Computed values

Compound & Space group & Functional & Result & experiment \\
\hline
Li3PrSe3 & R-3 & r²SCAN & ⟨V_Bader⟩(Li) 3.9 Å^3; ⟨V_Bader⟩(Pr) 20.6 Å^3; ⟨V_Bader⟩(Se) 44.0 Å^3 & - \\
Cs2Mo5O16 & C2/c & r²SCAN & cell volume per atom 16 Å^3/atom & volume 15.62 Å³/atom (diffraction) \\
C7H6ClNS & P-1 & r²SCAN + SOC & valence-band spin splitting Δ_v 0.00 meV; valence-band spin-splitting coefficient α 0.00 eV Å; spin splitting of the conduction band 0.00 meV; conduction-band spin-splitting coefficient α 0.00 eV Å & - \\
LaAg(CO3)2 & C2/c & HSE & computed band-gap energy 5.0 eV & - \\
HfIrGa & P-62m & r²SCAN & ω_p 1.80 eV; v_F,rms 2.58 ×10⁵ m/s; ρλ 43.4 ×10⁻¹⁶ Ω m²; minimum plasma frequency 1.48 eV; maximum plasma frequency 1.94 eV; best-axis ρλ 41.8 ×10⁻¹⁶ Ω m² & - \\
MgCo5Ga4 & P4/mmm & r²SCAN & logarithmic volume derivative of the magnetic moment 4.03; bulk modulus B 129 GPa & - \\
RbScSiO4 & P21/m & r²SCAN & m_e* along b 1.5 m_e; effective mass of electrons at an angle of 2° to the crystallographic c axis 1.9 m_e; electron eff. mass (2° off the (100) normal) 14 m_e & - \\
Ba2Pt4AgGa3 & P-4m2 & r²SCAN & reflectance dip wavelength 440 nm; reflectance at the dip 42 % & - \\
Sc3TiIn4 & P4/mmm & r²SCAN & compression modulus 77 GPa & - \\
Zr2Pd5Pt5 & C2/m & r²SCAN & nearest-neighbour Pd–Pd distance 2.78 Å; nearest-neighbour Pt–Pt distance 2.78 Å; closest Pd–Pt contact distance 2.79 Å; closest Zr–Pd contact distance 2.79 Å; closest Zr–Pt contact distance 2.79 Å & - \\
FePdPtAg & P4mm & r²SCAN & occupation n_4d per Ag atom 9.8; E_F-referenced center of mass of the occupied Ag 4d partial DOS -4.34 eV & - \\
Rh2AgB & P-3m1 & r²SCAN & ΔH_f -0.2 eV/atom & - \\